Computed values

formula & symmetry & system & theory & remark & result & experiment \\
\hline
hexagonal tungsten silicide (10$\bar{1}$0) surface & P6$_{2}$22, #180 & half a plane of Si termination above W, from the bulk band edges & r²SCAN & - & electron affinity (EA) 4.11 eV & - \\
Ba$_{7}$Ir$_{6}$O$_{19}$ & C2/m, #12 & - & r²SCAN & - & V/N 14.5 Å³ per atom & volume = 14.58 Å³/atom (diffraction) \\
CsDyZnSe3 & Cmcm & (010) surface, ending in Cs over 2 Se, from the bulk band edges & HSE06 & 4f levels left out & electron affinity (EA) 0.36 eV & - \\
CsBi$_{2}$Br$_{7}$ (011) surface & P$\bar{1}$, #2 & 2 Br termination above CsBr, from the bulk band edges & HSE06 & - & VBM depth below vacuum 7.20 eV & - \\
Ag$_{3}$NiBr$_{8}$ & C2/m, #12 & - & r²SCAN+U+rVV10 & - & shortest Ni–Br bond length 2.53 Å; shortest Ag–Br bond length 2.58 Å & - \\
MgCdSi$_{2}$As$_{4}$ (101) surface & I$\bar{4}$, #82 & half a plane of As termination above Cd, from the bulk band edges & HSE06 & - & electron affinity (EA) 3.23 eV & - \\
Zr2InN0.5C0.5 & P63/mmc & random alloy & r²SCAN & - & mean first-shell distance R for Zr–N pairs 2.28 Å; mean first-shell distance R for Zr–C pairs 2.29 Å & - \\
ordered Mg$_{0.75}$Cd$_{0.25}$Te & P$\bar{4}$m2, #115 & Cd$_{Mg}$, defect at 2f (0.5, 0.5, 0.25), synthesis conditions under which it forms most readily & r²SCAN+rVV10 with HSE06 band edges & - & defect formation energy ΔH$_{D}$,q (q = +2, E$_{F}$ = E$_{V}$) 0.70 eV; defect formation energy ΔH$_{D}$,q (q = 0, E$_{F}$ = E$_{V}$) 0.02 eV; defect formation energy ΔH$_{D}$,q (q = -1, E$_{F}$ = E$_{V}$) 3.46 eV; defect formation energy ΔH$_{D}$,q (q = -2, E$_{F}$ = E$_{V}$) 6.35 eV & - \\
Li$_{5}$La$_{5}$Si$_{4}$N$_{12}$ & P$\bar{4}$b2, #117 & V$_{Li}$, 8i position, fractional coordinates 0.12, 0.29, 0.14 & r²SCAN with HSE06 band edges & further charges may be stable & number of unpaired electrons (q = 0) 1; number of unpaired electrons (q = -1) 0.00 & - \\
Y$_{5}$In$_{2}$Bi$_{2}$ & Cmce, #64 & dilute solid solution of nickel & r²SCAN+rVV10 & it replaces In & solution energy referenced to the solute chemical potential at saturation 0.37 eV; solute relaxation volume -13.1 Å³ per solute atom & - \\
indium(II) telluride (111) surface & Fm$\bar{3}$m, #225 & half a plane of In termination above Te & r²SCAN+rVV10 & - & directionally averaged tensile surface stress 0.8 N/m & - \\
Cu$_{2}$HgSiTe$_{3}$Se (010) surface & Cm, #8 & CuTe termination above HgSiTeSe & r²SCAN+rVV10 & - & directionally averaged tensile surface stress 0.2 N/m & - \\